{"formula": "Ag₂Hg₄B₂Se₃S₅", "sg": "P1, triclinic", "xc": "PET-MAD-S 1.6 (machine-learned potential)", "v_t (polycrystal) [km s⁻¹]": 1.750, "Debye temperature from elastic wave velocities [K]": 208.9}
{"formula": "In₂AlAsSb₂", "sg": "I-4m2, tetragonal", "xc": "GGA-PBEsol", "minimum optical phonon frequency ω_min at the Γ point (imaginary modes negative) [cm⁻¹]": 44.29, "isotropic average of the lattice thermal conductivity tensor at 300 K [W/(m K)]": 11.96, "phonon thermal conductivity perpendicular to the c-axis at 300 K [W/(m K)]": 13.00, "mean κ_lat of the monoisotopic crystal at T = 300 K [W/(m K)]": 12.02}
{"formula": "Nb₂Ag", "sg": "I4/mmm, tetragonal", "xc": "LDA", "remark": "doubtful", "mean magnitude of the group velocity on the Fermi surface [10⁵ m/s]": 5.004}
{"formula": "ilmenite-type ZnTiO₃", "case": "+1.2% biaxial strain in the (0001) plane", "xc": "LDA+U", "volume per atom [A^3/atom]": 10.2}
{"formula": "anatase-type ZrO₂", "lab value": "ZrO2 (monoclinic, P21/c): highest zone-centre phonon 753 cm⁻¹ (powder, Raman spectroscopy)", "xc": "r²SCAN", "remark": "without LO-TO splitting", "highest phonon wavenumber at q = 0 (without LO–TO splitting) [cm⁻¹]": 623}
{"formula": "Cu3O", "sg": "P-31m", "case": "at 12 GPa", "xc": "r2SCAN+D4", "volume per atom [A^3/atom]": 9.9}
{"formula": "LaNiAl", "sg": "P-62m, hexagonal", "xc": "r2SCAN+rVV10+SOC", "DOS near E_F (about ±0.2 eV) [states/eV per atom]": 0.708}
{"formula": "Zn₃HgS₂Se₂", "sg": "C2, monoclinic", "xc": "r²SCAN", "heat of formation [eV atom⁻¹]": -0.74}
{"formula": "MnCo₃Ga₄", "sg": "P4/mmm, tetragonal", "case": "+1% uniaxial strain along [001]", "xc": "r²SCAN", "volume per atom [A^3/atom]": 12.1}
{"formula": "Ca₂PbSnO₆", "sg": "P2₁/c, monoclinic", "xc": "GGA-PBEsol", "calculated electronic band gap [eV]": 1.63}
{"formula": "Zn₂ZrO₄", "sg": "Pbam, orthorhombic", "xc": "r²SCAN", "static relative permittivity": 25.3}
{"formula": "rutile GeO₂", "lab value": "band gap 4.68 eV (rutile, 10 K, optical absorption)", "xc": "evGW@r2SCAN", "calculated minimum direct band gap [eV]": 4.864}
{"formula": "Zn₅SeTe₄", "sg": "I-4, tetragonal", "xc": "HSE", "calculated minimum direct band gap [eV]": 2.209}
{"formula": "InNbO₄", "sg": "F-43m, cubic", "case": "on the lattice of YNbO4", "lab value": "unstrained InNbO4 (P2/c): highest zone-centre phonon 817 cm⁻¹ (powder, Raman spectroscopy)", "xc": "HSE", "remark": "without LO-TO splitting", "highest phonon wavenumber at q = 0 (without LO–TO splitting) [cm⁻¹]": 897}
{"formula": "K₄H₂ClBr", "sg": "P2/m, monoclinic", "case": "at 2 GPa", "xc": "r²SCAN", "unit-cell parameter a [Å]": 7.192, "cell length b [Å]": 4.154, "unit-cell edge length c [Å]": 7.250, "density [g/cc]": 2.224, "average nearest-neighbor distance ⟨d_NN⟩ [Å]": 2.867, "shortest center-to-vertex distance in the K coordination polyhedron [Å]": 2.783}
{"formula": "cinnabar-type CdTe", "lab value": "CdTe (F-43m): volume 34.01 Å³/atom (diffraction)", "xc": "Stillinger-Weber (force field)", "volume per atom [A^3/atom]": 32.1}
{"formula": "Li2YSbTe4", "sg": "P2/m", "xc": "r2SCAN+D3(BJ)-ATM", "average ε_∞": 11.04, "n_∞ (orientational average)": 3.323}
{"formula": "Zn₃Se₂Te", "sg": "Pmm2, orthorhombic", "xc": "HSE", "calculated electronic band gap [eV]": 2.00}
{"formula": "Cu₂In₃", "sg": "P-3m1, trigonal", "xc": "r²SCAN", "density [g/cc]": 8.140, "average nearest-neighbor distance ⟨d_NN⟩ [Å]": 2.712, "unit-cell parameter a [Å]": 4.508, "unit-cell edge length c [Å]": 5.467, "average distance from the Cu site to its 11 nearest neighbors [Å]": 2.856}
{"formula": "InGa3Sb4", "sg": "Pmm2", "xc": "GGA-PBEsol", "remark": "without LO-TO splitting", "highest phonon wavenumber at q = 0 (without LO–TO splitting) [cm⁻¹]": 213}
{"formula": "Lu₂In", "sg": "P6₃/mmc, hexagonal", "case": "on the lattice of Y2In", "xc": "r²SCAN", "minimum optical phonon frequency ω_min at the Γ point (imaginary modes negative) [cm⁻¹]": 46.32}
{"formula": "SnSi₅C₆", "sg": "C222, orthorhombic", "xc": "r²SCAN", "volume per atom [A^3/atom]": 11.1}
{"formula": "Ga4AlN5", "sg": "Imm2", "lab value": "Al0.2Ga0.8N (alloy, P63mc): band gap 3.81 eV (film, photoluminescence peak)", "xc": "r²SCAN", "calculated electronic band gap [eV]": 2.58}
{"formula": "full-Heusler MnCo₂Ge", "case": "at 7.5 GPa", "lab value": "MnCo2Ge (Fm-3m) at ambient pressure: saturation moment per atom 1.245 μB (5 K, SQUID magnetometry)", "xc": "MS2", "net magnetic moment μ [μB/atom]": 1.25}